Calculated properties

* BaIn4S4Se4Sr in C222, orthorhombic, at 4 GPa: HSE12 (remark: without LO-TO splitting) top zone-centre optical mode 373 cm^-1
* intermetallic BaCaAuGa in R3m, rhombohedral: DFT (PBEsol) (remark: without LO-TO splitting) top zone-centre optical mode 178 cm^-1
* Al3Ga3S3Se2Te in P31m, trigonal, +1% biaxial strain in the (0001) plane: rVV10 (remark: without LO-TO splitting) top zone-centre optical mode 390 cm^-1
* CdMgSSe in Pmm2, orthorhombic: rVV10 (remark: without LO-TO splitting) top zone-centre optical mode 258 cm^-1
* intermetallic SrAgSn in P6_3/mmc, hexagonal: hybrid DFT (HSE06) (remark: without LO-TO splitting) top zone-centre optical mode 142 cm^-1
* CaCuO2 in P4/mmm: BLYP (remark: without LO-TO splitting) top zone-centre optical mode 541 cm^-1 [experimental value: CaCuO2 (infinite-layer, P4/mmm): highest zone-centre phonon 573 cm⁻¹ (film, 300 K, infrared reflectivity)]
* Hf2N2S in P-3m1: DFT (PBEsol) (remark: without LO-TO splitting) top zone-centre optical mode 627 cm^-1
* C8Ge3Mo2Ti3 in P3m1, trigonal, on the lattice of Ti3Mo2Si3C8: DFT (r2SCAN) (remark: without LO-TO splitting) top zone-centre optical mode 772 cm^-1
* intermetallic FePt2Ni in P4/mmm, tetragonal, +1% biaxial strain in the (001) plane, other dimensions held: DFT (r2SCAN) (remark: without LO-TO splitting) top zone-centre optical mode 220 cm^-1
* aluminum tungsten oxide Al2WO6 in P-31m, trigonal, -3.6% biaxial strain in the (0001) plane, other dimensions held: DFT (PBEsol) (remark: without LO-TO splitting) top zone-centre optical mode 942 cm^-1
* intermetallic Ti8Mo2NiPt in I4/mmm, tetragonal: DFT (PBEsol) (remark: without LO-TO splitting) top zone-centre optical mode 290 cm^-1
* intermetallic YZnNiSn2 in I-4m2, tetragonal, on the lattice of YZnNiGe2: DFT (PBEsol) (remark: without LO-TO splitting) top zone-centre optical mode 301 cm^-1